Calculations on ZrNbF6 (Fm-3m) (biaxially strained by +1% in the (111) plane) with PW91 yield a density of states N(E) averaged over approximately EF ± 0.2 eV of 1.064 states/eV per atom, a strain energy per atom of 0.210 meV per atom and an average in-plane stress (tensile positive) of 0.192 GPa.

Calculations on Sr2TiMnSe6 (Fm-3m) with TPSS yield a density of states N(E) averaged over approximately EF ± 0.2 eV of 0.443 states/eV per atom, a spin polarization near the Fermi level of 26.64 % and a largest atomic spin magnetic moment of 3.137 Bohr magnetons.

Calculations on Nb3Mo3C4 (P4mm) (at 7.5 GPa) with LAK yield a density of states N(E) averaged over approximately EF ± 0.2 eV of 0.444 states/eV per atom.

With DFT (PBEsol), we obtain for SrHfNi2Sb2 (R3m) (+1% uniaxial strain along [1-100]) a density of states N(E) averaged over approximately EF ± 0.2 eV of 0.207 states/eV per atom, a strain energy per atom of 0.747 meV per atom and a uniaxial stress (tension positive) of 1.251 GPa.

With vdW-DF2, we obtain for B2 NiSi (Pm-3m) a density of states N(E) averaged over approximately EF ± 0.2 eV of 0.420 states/eV per atom, an avg. Fermi velocity vF of 6.366 10⁵ m/s and a total energy with respect to the P213 structure of 124.9 meV per atom.

Calculations on Fe7Co (P2/m) (biaxially strained by +0.8% in the (100) plane) with DFT (PBE) yield a density of states N(E) averaged over approximately EF ± 0.2 eV of 0.767 states/eV per atom, a spin polarization near the Fermi level of 26.84 %, a largest atomic spin magnetic moment of 2.471 Bohr magnetons, a strain energy per atom of 1.231 meV per atom and an average in-plane stress (tensile positive) of 2.720 GPa.

With DFT (r2SCAN), we obtain for divanadium hydride (C2/m) (biaxially strained by +3% in the (001) plane) a density of states N(E) averaged over approximately EF ± 0.2 eV of 0.630 states/eV per atom and an avg. Fermi velocity vF of 3.744 10⁵ m/s.

With revPBE, we obtain for PbGe2SnTe5 (P3m1) (biaxially strained by +1% in the (0001) plane) (remark: doubtful) a density of states N(E) averaged over approximately EF ± 0.2 eV of 0.466 states/eV per atom.

Calculations on Nb2Si3C3Sn2 (P3m1) (on the lattice of Ge2Si3C3Sn2) with rev-vdW-DF2 yield a density of states N(E) averaged over approximately EF ± 0.2 eV of 0.803 states/eV per atom.

With DFT (PBE), we obtain for W2MoN3 (Amm2) (biaxially strained by -3% in the (010) plane) a density of states N(E) averaged over approximately EF ± 0.2 eV of 0.507 states/eV per atom and an average in-plane stress (tensile positive) of -24.58 GPa.

With DFT (PBE), we obtain for YPt2Si2 (P4/nmm) a density of states N(E) averaged over approximately EF ± 0.2 eV of 0.494 states/eV per atom.

Calculations on omega-Ta (P6/mmm) with SCAN yield a density of states N(E) averaged over approximately EF ± 0.2 eV of 0.952 states/eV per atom and an avg. Fermi velocity vF of 5.099 10⁵ m/s.

With RPBE, we obtain for a 2D sheet of CuGaAsCl (in the CuScAsCl lattice) a density of states N(E) averaged over approximately EF ± 0.2 eV of 0.570 states/eV per atom.

Calculations on L10 NiFe (P4/mmm) (shear strain of +3.6% between the [110] and [001] directions) with DFT (r2SCAN) yield a density of states N(E) averaged over approximately EF ± 0.2 eV of 0.591 states/eV per atom, an avg. Fermi velocity vF of 5.251 10⁵ m/s, a spin polarization near the Fermi level of -56.67 %, a largest atomic spin magnetic moment of 2.908 Bohr magnetons, a strain energy per atom of 4.959 meV per atom and a σ_shear of 4.254 GPa. Measurements on unstrained Fe0.5Ni0.5 (alloy, Fm-3m) find an ordered moment of 2.54 μB (single crystal, for Fe, 300 K, disordered, neutron scattering).

Calculations on KNa3Ga6 (I4mm) (biaxially strained by +1.5% in the (001) plane) with DFT (PBEsol) (remark: doubtful: the k-mesh, or the interpolation on it, may be too coarse) yield a density of states N(E) averaged over approximately EF ± 0.2 eV of 0.064 states/eV per atom.

With DFT (PBEsol), we obtain for Ag2CuSn (Pmn21) (-1.2% biaxial strain in the (001) plane) a density of states N(E) averaged over approximately EF ± 0.2 eV of 0.256 states/eV per atom, a strain energy per atom of 2.367 meV per atom and an average in-plane stress (tensile positive) of -1.549 GPa.

Calculations on chromium(III) vanadate (Cmmm) with DFT (PBE) yield a density of states N(E) averaged over approximately EF ± 0.2 eV of 0.359 states/eV per atom, a spin polarization near the Fermi level of 98.11 % and a largest atomic spin magnetic moment of 2.311 Bohr magnetons. In experiments on CrVO4 (Cmcm), the ordered moment is 2.1 μB (powder, for Cr, 4.2 K, low-resolution neutron diffraction).

Calculations on IrCu (P-6m2) (-0.75% uniaxial strain along [1-100]) with DFT (PBEsol) yield a density of states N(E) averaged over approximately EF ± 0.2 eV of 1.178 states/eV per atom, an avg. Fermi velocity vF of 3.035 10⁵ m/s, a strain energy per atom of 0.761 meV per atom and a uniaxial stress (tension positive) of -2.556 GPa.

Calculations on α-titanium (P63/mmc) with WC yield a density of states N(E) averaged over approximately EF ± 0.2 eV of 1.130 states/eV per atom and an avg. Fermi velocity vF of 2.691 10⁵ m/s.

Calculations on AlCo3 (P-6m2) with DFT (r2SCAN) yield a density of states N(E) averaged over approximately EF ± 0.2 eV of 0.710 states/eV per atom, an avg. Fermi velocity vF of 3.179 10⁵ m/s, a spin polarization near the Fermi level of -48.85 % and a largest atomic spin magnetic moment of 1.959 Bohr magnetons.

Calculations on NbVGa6 (C2/m) (shear strain of +4.5% between the [100] and [010] directions) with DFT (LDA) yield a density of states N(E) averaged over approximately EF ± 0.2 eV of 0.223 states/eV per atom, a strain energy per atom of 8.747 meV per atom and a σ_shear of 4.290 GPa.

Calculations on W3Mo2 (C2/m) (+0.8% biaxial strain in the (001) plane) with DFT (PBEsol) yield a density of states N(E) averaged over approximately EF ± 0.2 eV of 0.527 states/eV per atom, a strain energy per atom of 3.346 meV per atom and an average in-plane stress (tensile positive) of 4.321 GPa.

With optB88-vdW, we obtain for TiMoSi2 (Pmm2) a density of states N(E) averaged over approximately EF ± 0.2 eV of 0.471 states/eV per atom and an avg. Fermi velocity vF of 5.130 10⁵ m/s.

Calculations on Ag5CuSn2 (Pmm2) (+3% strain applied along the [100] axis) with DFT (PBE) yield a density of states N(E) averaged over approximately EF ± 0.2 eV of 0.292 states/eV per atom and a uniaxial stress (tension positive) of 1.633 GPa.

Calculations on CuMnP (P4/nmm) (+1.2% uniaxial strain along [100]) with WC yield a density of states N(E) averaged over approximately EF ± 0.2 eV of 0.263 states/eV per atom and a largest atomic spin magnetic moment of 3.072 Bohr magnetons.

With DFT (PBE), we obtain for TaNb3N4 (R-3m) (at 4 GPa) a density of states N(E) averaged over approximately EF ± 0.2 eV of 0.450 states/eV per atom.

With DFT (PBE), we obtain for Sc5N4P (R-3m) (+1.5% biaxial strain in the (11-20) plane) a density of states N(E) averaged over approximately EF ± 0.2 eV of 0.179 states/eV per atom, a strain energy per atom of 5.632 meV per atom and an average in-plane stress (tensile positive) of 4.672 GPa.

Calculations on MgLa6Al (P4/mmm) with DFT (PBE) yield a density of states N(E) averaged over approximately EF ± 0.2 eV of 1.281 states/eV per atom.

With revTPSS, we obtain for K2TaBiO6 (P4/mmm) a density of states N(E) averaged over approximately EF ± 0.2 eV of 0.246 states/eV per atom.

With DFT (r2SCAN), we obtain for AlB2-type niobium diboride a density of states N(E) averaged over approximately EF ± 0.2 eV of 0.329 states/eV per atom and an avg. Fermi velocity vF of 8.560 10⁵ m/s.

Calculations on LiAuTaCl6 (R3) (-1% strain applied along the [1-100] axis) with DFT (LDA) (remark: doubtful: the average over energy may be far from the value at the Fermi level itself, and can even change the other way) yield a density of states N(E) averaged over approximately EF ± 0.2 eV of 0.606 states/eV per atom.

With DFT (PBE), we obtain for LiSbS2 (Pmmm) (at 4 GPa) a density of states N(E) averaged over approximately EF ± 0.2 eV of 0.345 states/eV per atom and an avg. Fermi velocity vF of 5.293 10⁵ m/s.